First-principles data

fluorite-type niobium dihydride [Fm-3m] was studied in WC, where its density of electronic states g(E) within roughly 0.4 eV on either side of the Fermi level equals 0.355 states/eV per atom. Within HSE06, the (100) surface of In2TeS [Pmn21] (6.3 Å film) (remark: doubtful: the step to a band edge, which was taken from another method's bands, may not hold here) is found to have a valence band maximum below the vacuum level of 5.42 eV. Within BLYP, WVTaSi6 [I4mm] (remark: doubtful: it includes the strain energy of another functional's geometry) is found to have a formation energy from the elements of 0.02 eV/atom. The (100) facet of Al5As2Sb3 [I-4m2] (film thickness 8.5 Å) was studied in HSE06, where its calculated direct band gap equals 1.708 eV. PbBaSO5 [Cm] was studied in SevenNet-l3i5 (machine-learned potential), where its average volume per atom equals 17.8 Å^3/atom. Within GGA-PBE, the (010) facet of ZnMg3O4 [C2/m] (film thickness 4.5 Å) is found to have a surface energy per unit area of 2.04 J/m². Within r2SCAN+rVV10, a neutral Si-on-Ge antisite in GeSi7 [R3] (32-atom simulation cell) is found to have a density of electronic states g(E) within roughly 0.4 eV on either side of the Fermi level of 0.084 states/eV per atom. An atomically thin sheet of 2H beta-gallium selenide (N = 4 layers) was studied in LDA, where its conduction band minimum below the vacuum level equals 4.19 eV. Measurements on GaSe (phase not stated) find an electron affinity of 3.35 eV. The (010) facet of tantalum pentoxide [Cmmm] (film thickness 6.6 Å) was studied in HSE06@PBE, where its conduction band minimum below the vacuum level equals 3.11 eV. Experiment gives Ta2O5 (phase not stated) an electron affinity of 3.3 eV. The (10-11) facet of trigonal tellurium [P3121] (film thickness 5.3 Å) was studied in HSE06, where its electron work function equals 5.44 eV. In the lab, Te (P3121) shows a work function of 4.95 eV. GaTa3 [Pm-3n] was studied in GGA-PBE, where its average volume per atom equals 17.5 Å^3/atom. Within PET-OMat-S (machine-learned potential), Hf4C3N [R-3m] is found to have a formation energy from the elements of -1.26 eV/atom. A sheet of MnPtSe2S2 was studied in WC, where its valence band maximum below the vacuum level equals 5.63 eV. Within PBE+D2, a sheet of 3R-MoS2 [R3m] (1 layer) is found to have an average electron effective mass of 0.48 m_0. Within SevenNet-l3i5 (machine-learned potential), S substituting for Ge (site 1 of 3) in SiGe [P3m1] (1 in 12) is found to have a substitutional energy of 0.53 eV. Within r2SCAN+D3(BJ), the (010) surface of Cd4SeTe3 [Cm] (6.9 Å film) (remark: doubtful: it includes the strain energy of another functional's geometry) is found to have a surface energy per unit area of 0.36 J/m².